First-principles data

MACE-MPA-0 (machine-learned potential) predicts that hcp Ru (space group P63/mmc, No. 194) (strained +1.12% in shear between [0001] and [1-100]) (remark: without LO-TO splitting) has a highest optical phonon frequency at Γ of 203 cm⁻¹. PET-OMat-S (machine-learned potential) gives monoclinic Pt3PdGeSi3 (space group Pm, No. 6) (remark: without LO-TO splitting) a highest optical phonon frequency at Γ of 380 cm⁻¹. PET-OMat-S+D3(BJ) (machine-learned potential) gives trigonal In3GaSe3S (space group P3m1, No. 156) (remark: without LO-TO splitting) a highest optical phonon frequency at Γ of 272 cm⁻¹. SevenNet-l3i5 (machine-learned potential) predicts that orthorhombic CuInSnO4 (space group Pmc21, No. 26) (remark: without LO-TO splitting) has a highest optical phonon frequency at Γ of 604 cm⁻¹. SevenNet-0 (machine-learned potential) predicts that Mg3CdO4 (space group Pm-3m) (on the lattice of Mg3ZnO4) (remark: without LO-TO splitting) has a highest optical phonon frequency at Γ of 613 cm⁻¹. PBE+D3(BJ) gives SnPtS4 (space group P3m1) (+0.8% biaxial strain in the (0001) plane) (remark: without LO-TO splitting) a highest optical phonon frequency at Γ of 346 cm⁻¹. LDA predicts that tetragonal Ge2ZrTiO6 (space group P4mm, No. 99) (remark: without LO-TO splitting) has a highest optical phonon frequency at Γ of 884 cm⁻¹. PBE+U predicts that cubic Cu2O (space group Pn-3m, No. 224) (under uniaxial strain of -1.5% in the [111] direction) (remark: without LO-TO splitting) has a highest optical phonon frequency at Γ of 591 cm⁻¹. When unstrained Cu2O (Pn-3m) is measured, the highest zone-centre phonon is 79 meV, or 637 cm⁻¹ (Γ4- (Γ15-) mode). PBE predicts that tetragonal Mg5S2Se2Te (space group I-4m2, No. 119) (remark: without LO-TO splitting) has a highest optical phonon frequency at Γ of 344 cm⁻¹. LDA gives CdHgTe2 (space group P3m1) (at 1 GPa) (remark: without LO-TO splitting) a highest optical phonon frequency at Γ of 157 cm⁻¹. PBE gives SrGaGeH (space group P3m1) (-1% biaxial strain in the (10-10) plane) (remark: without LO-TO splitting) a highest optical phonon frequency at Γ of 1108 cm⁻¹. PBE predicts that LaLuF6 (space group P2/m) (on the lattice of YLuF6) (remark: doubtful; without LO-TO splitting) has a highest optical phonon frequency at Γ of 561 cm⁻¹. PBEsol gives tetragonal CO2 (space group P43212, No. 96) (remark: without LO-TO splitting) a highest optical phonon frequency at Γ of 1242 cm⁻¹. Measurements on CO2 (alpha-CO2 (cubic), Pa-3) find a highest zone-centre phonon of 2344 cm⁻¹ (film, 65 K, infrared transmission spectroscopy). CHGNet 0.3.0 (machine-learned potential) predicts that a nanosheet of WTe2 (biaxial strain ε∥ = -0.8%) (remark: without LO-TO splitting) has a highest optical phonon frequency at Γ of 199 cm⁻¹. PET-OMat-S+D3(BJ) (machine-learned potential) gives monoclinic BiTaCl8 (space group P2, No. 3) (remark: without LO-TO splitting) a highest optical phonon frequency at Γ of 396 cm⁻¹. PBEsol predicts that hexagonal BaAlSi (space group P-6m2, No. 187) (remark: without LO-TO splitting) has a highest optical phonon frequency at Γ of 417 cm⁻¹. PET-OMat-S (machine-learned potential) predicts that tetragonal CoPt4Ni3 (space group P4mm, No. 99) (remark: without LO-TO splitting) has a highest optical phonon frequency at Γ of 236 cm⁻¹. PBEsol predicts that monoclinic B4As3Sb (space group Cm, No. 8) ((001) biaxial strain, ε = -1%) (remark: without LO-TO splitting) has a highest optical phonon frequency at Γ of 716 cm⁻¹. GFN1-xTB (tight binding) predicts that orthorhombic Sn2GeSi5 (space group Cmm2, No. 35) (remark: without LO-TO splitting) has a highest optical phonon frequency at Γ of 468 cm⁻¹. r2SCAN predicts that tetragonal Sn2CdZnO4 (space group P4/mmm, No. 123) (remark: without LO-TO splitting) has a highest optical phonon frequency at Γ of 274 cm⁻¹. PBE gives trigonal MgSnN2 (space group P3m1, No. 156) (keeping the MgGeN2 lattice) (remark: without LO-TO splitting) a highest optical phonon frequency at Γ of 740 cm⁻¹. PBEsol gives monoclinic ScCu2InO4 (space group C2/m, No. 12) (remark: without LO-TO splitting) a highest optical phonon frequency at Γ of 676 cm⁻¹. PBEsol predicts that trigonal GaAl3N4 (space group P3m1, No. 156) ((0001) biaxial strain, ε = +3%) (remark: without LO-TO splitting) has a highest optical phonon frequency at Γ of 779 cm⁻¹. PBEsol predicts that cubic Hf3N4 (remark: without LO-TO splitting) has a highest optical phonon frequency at Γ of 686 cm⁻¹. AM05 predicts that cubic Mg2Sn (remark: without LO-TO splitting) has a highest optical phonon frequency at Γ of 216 cm⁻¹. In the lab, it shows a highest zone-centre phonon of 221 cm⁻¹ (antifluorite, ceramic, 300 K, Raman spectroscopy). GFN1-xTB (tight binding) predicts that rhombohedral LiBi6Se8 (space group R-3, No. 148) (remark: without LO-TO splitting) has a highest optical phonon frequency at Γ of 248 cm⁻¹. MACE-MPA-0 (machine-learned potential) predicts that FeCoPt2 (space group I-4m2) (remark: without LO-TO splitting) has a highest optical phonon frequency at Γ of 181 cm⁻¹. PBE predicts that tetragonal ZrAgZnC2 (space group I-4m2, No. 119) ((001) biaxial strain, ε = -2.4%) (remark: without LO-TO splitting) has a highest optical phonon frequency at Γ of 616 cm⁻¹. r2SCAN gives trigonal CdSnSeTe (space group P3m1, No. 156) (keeping the CdZnSeTe lattice) (remark: without LO-TO splitting) a highest optical phonon frequency at Γ of 223 cm⁻¹. PBEsol gives CsCl-type RuSi (space group Pm-3m, No. 221) (keeping the RuAl lattice) (remark: without LO-TO splitting) a highest optical phonon frequency at Γ of 176 cm⁻¹. PBE predicts that a nanosheet of InSbSeTe2 (remark: without LO-TO splitting) has a highest optical phonon frequency at Γ of 176 cm⁻¹. PBEsol predicts that AlBN2 (space group P3m1) (at 4 GPa) (remark: without LO-TO splitting) has a highest optical phonon frequency at Γ of 1034 cm⁻¹.